{"formula": "AgP3Se6", "sg": "C2", "xc": "r²SCAN+rVV10", "calculated smallest valence-to-conduction band separation at the same k-point [eV]": 1.33}
{"formula": "CrGe2NaO6 pyroxene", "xc": "r²SCAN+U", "calculated smallest valence-to-conduction band separation at the same k-point [eV]": 3.11}
{"formula": "ordered Cd0.5Zn0.5Se", "sg": "P3m1", "xc": "r²SCAN+rVV10", "calculated smallest valence-to-conduction band separation at the same k-point [eV]": 1.22, "lab value": "Cd0.5Zn0.5Se (alloy, F-43m): band gap = 2.1 eV (experimental value quoted from Adachi's 2009 compilation)"}
{"formula": "In2S6Zn3", "sg": "P3m1", "xc": "r²SCAN+rVV10", "calculated smallest valence-to-conduction band separation at the same k-point [eV]": 0.32, "lab value": "band gap = 2.8 eV (optical absorption)"}
{"formula": "elpasolite F6FeK2Na", "xc": "r²SCAN+U", "calculated smallest valence-to-conduction band separation at the same k-point [eV]": 3.95}
{"formula": "Ir2S4Zn", "sg": "Fd-3m", "xc": "DFT-r2SCAN", "calculated smallest valence-to-conduction band separation at the same k-point [eV]": 1.26, "bandgap calculated with spin–orbit coupling (SOC) [eV]": 1.29}
{"formula": "O7TiV2", "sg": "Pa-3", "xc": "DFT-r2SCAN", "calculated smallest valence-to-conduction band separation at the same k-point [eV]": 2.42}
{"formula": "Ca2In2O5", "sg": "Ima2", "xc": "DFT-r2SCAN", "calculated smallest valence-to-conduction band separation at the same k-point [eV]": 1.52}
{"formula": "BaSi2P2", "sg": "P42mc", "xc": "DFT-r2SCAN", "calculated smallest valence-to-conduction band separation at the same k-point [eV]": 1.00}
{"formula": "BiRuS", "sg": "P21/c", "xc": "DFT-r2SCAN", "calculated smallest valence-to-conduction band separation at the same k-point [eV]": 0.64, "bandgap calculated with spin–orbit coupling (SOC) [eV]": 0.47}
{"formula": "ZnMoN2", "sg": "P63mc", "xc": "DFT-r2SCAN", "calculated smallest valence-to-conduction band separation at the same k-point [eV]": 1.47}
{"formula": "O6Sr2TiZr", "sg": "I4/m", "xc": "DFT-r2SCAN", "calculated smallest valence-to-conduction band separation at the same k-point [eV]": 3.13}
{"formula": "BaO4", "sg": "P21/c", "xc": "DFT-r2SCAN", "calculated smallest valence-to-conduction band separation at the same k-point [eV]": 0.69}
{"formula": "CuBe2GaSe4", "sg": "I-42m", "xc": "DFT-r2SCAN", "calculated smallest valence-to-conduction band separation at the same k-point [eV]": 2.08}
{"formula": "ordered W0.5Mo0.5S2", "sg": "P-3m1", "xc": "r²SCAN+rVV10", "calculated smallest valence-to-conduction band separation at the same k-point [eV]": 1.56, "bandgap calculated with spin–orbit coupling (SOC) [eV]": 0.96, "lab value": "W0.5Mo0.5S2 (alloy, P63/mmc): smallest direct gap = 1.86 eV (300 K, A exciton transition energy, exciton binding not added); W0.5Mo0.5S2 (alloy, P63/mmc): band gap = 1.4 eV (photoluminescence at ambient conditions)"}
{"formula": "AgF4In", "sg": "P21/c", "xc": "DFT-r2SCAN", "calculated smallest valence-to-conduction band separation at the same k-point [eV]": 1.21}